First-principles data

1. Eu3TiPt4 (P4/mmm): PET-OMat-S (machine-learned potential) E_f -0.86 eV per atom
2. sodium hydrogen selenide (P4mm): r2SCAN+D3(BJ) (remark: doubtful) mh* (harmonic average over directions) 1.191 m₀
3. NbTiMoS6 (P3m1): HSE06+D3(BJ) mean density of states in a window of roughly ±0.2 eV centred on EF 0.256 states/eV per atom
4. gamma-titanium aluminide (P4/mmm), [001] axis strained uniaxially by -0.5%: HSE06 mean atomic volume 16.0 Å3/atom
5. LaPdGa₂Si (I4mm): BLYP mean density of states in a window of roughly ±0.2 eV centred on EF 0.374 states/eV per atom
6. LiAs₃O₈ (C2/m), (001)-plane biaxial strain: -3%: r²SCAN first-shell O bond distance (max.) 1.834 Å, εzz (z normal to the (001) plane) 2.552 %
7. CB₄Cl₆O (R3m), P = 1 GPa: rev-vdW-DF2 mean atomic volume 19.5 Å3/atom [experimental value: CB4Cl6O (R3m) at ambient pressure: volume = 22.69 Å³/atom (292 K, diffraction)]
8. Mg2TeCl2 (P-3m1): r2SCAN+D3(BJ) E_f -1.63 eV per atom
9. Pt₂ZnSi₂ (C2/m): r²SCAN average distance from the Pt site to its 9 nearest neighbors 2.615 Å
10. Y4SSe5 (C2/m): AM05 (remark: doubtful: it includes the strain energy of another functional's geometry) E_f -1.91 eV per atom
11. LaSn₂BiO₆ (R3̄), [112̄0] axis strained uniaxially by +1%: GGA-PBEsol (remark: doubtful) mh* (harmonic average over directions) 1.743 m₀
12. LiYBr₄ (P2/m): LDA calculated band gap Eg 2.93 eV
13. inverse spinel iron(II,III) oxide, [110] axis strained uniaxially by -1%: r²SCAN mean density of states in a window of roughly ±0.4 eV centred on EF 0.416 states/eV per atom, spin polarization near the Fermi level -69.33 %, maximum atom-resolved spin moment 3.825 μ_B, strain energy -1.911 meV per atom, σ (uniaxial, tension positive) -0.359 GPa [experimental value: unstrained Fe3O4 (Fd-3m): ordered moment = 3.82 μB (for Fe, A site, polarized neutron diffraction)]
14. Sr5Bi2OTe (P4/mmm): SevenNet-0 (machine-learned potential) lowest optical-branch frequency at the BZ center (negative for an imaginary mode) -41.26 cm⁻¹
15. Y₃Au₂Cd₃ (P6̄2m): PET-OMat-S (machine-learned potential) mean atomic volume 24.5 Å3/atom
16. PbCdSeTe (P4̄m2): HLE17 average electron effective mass 0.37 m₀
17. ZrRuSi (P4/nmm): r²SCAN E_f -0.86 eV per atom
18. half-Heusler NiMnSb, (001)-plane biaxial strain: +1.5%: LDA mean atomic volume 16.2 Å3/atom [experimental value: unstrained NiMnSb (F-43m): volume = 17.29 Å³/atom (diffraction)]
19. Al₇Sb₅As₂ (R3m): GGA-PBEsol average electron effective mass 0.18 m₀
20. La₂CuSn₆ (Amm2): GGA-PBEsol mean density of states in a window of roughly ±0.2 eV centred on EF 0.257 states/eV per atom
21. Ti₃Sn (Pm3̄m), (110)-plane biaxial strain: -1.2%: LDA mean density of states in a window of roughly ±0.2 eV centred on EF 1.430 states/eV per atom, strain energy 3.674 meV per atom, average in-plane stress (tensile positive) -2.944 GPa
22. CeNi₃B₂ (P6/mmm): GGA-PBEsol ρ 8.432 g/cc, mean distance to the closest neighbouring atom 2.227 Å, unit-cell edge length a 5.108 Å, unit-cell parameter c 2.944 Å, average distance from the Ni site to its 4 nearest neighbors 2.084 Å
23. Hf2Co6C (Fm-3m), no spin: r²SCAN calculated band gap Eg 0.00 eV
24. InBAl2N4 (P3m1): LDA mean atomic volume 10.3 Å3/atom
25. CaZnAsI (R3̄m): r2SCAN+D3(BJ) unit-cell edge length a 4.205 Å, unit-cell parameter c 42.49 Å, ρ 4.705 g/cc, mean distance to the closest neighbouring atom 2.793 Å, shortest Zn nearest-neighbour distance 2.541 Å, first-shell Zn bond distance (max.) 2.569 Å
26. ZrRu2N (P4/nmm), on the lattice of ZrNb2N: vdW-DF2 net spin moment 0.19 μB/atom
27. Cs₂KRhF₆ (Fm3̄m): PET-MAD-S 1.6 (machine-learned potential) mean atomic volume 18.6 Å3/atom
28. β-manganese pyrovanadate (C2/m), (001)-plane biaxial strain: -0.8%: WC+U maximum atom-resolved spin moment 4.401 μ_B [experimental value: unstrained Mn2V2O7 (alpha, triclinic, P-1): ordered moment = 5.19 μB (single crystal, for Mn, 4 K, single-crystal neutron diffraction refinement)]
29. Sc₄InSnC₂ (P6̄m2), with the lattice vectors of Ti₄InSnC₂: PET-OMAD-S (machine-learned potential) Voigt–Reuss–Hill shear modulus 84.86 GPa, Hill-averaged Young's modulus 221.3 GPa, C11 274.3 GPa, C12 147.8 GPa, C13 125.6 GPa, C33 352.8 GPa
30. MgAg₂SiTe₄ (I4̄2m), -1.5% [110] uniaxial strain, lateral dimensions fixed: HSE06 calculated band gap Eg 1.43 eV
31. RuBi₂O₆ (C2/m): PBEsol+DMFT largest lasting magnetic moment of any d shell in the paramagnetic regime 0.270 μ_B, maximum instantaneous local moment of a d shell 1.680 μ_B, quasiparticle mass enhancement 1.214
32. Li3PO4 (Pnma), +3% biaxial strain in the (010) plane, other dimensions held: r²SCAN (remark: without LO-TO splitting) highest-frequency Γ mode without LO–TO splitting 1125 cm⁻¹ [experimental value: unstrained Li3PO4 (Pnma): highest zone-centre phonon = 1153 cm⁻¹ (powder, infrared absorption)]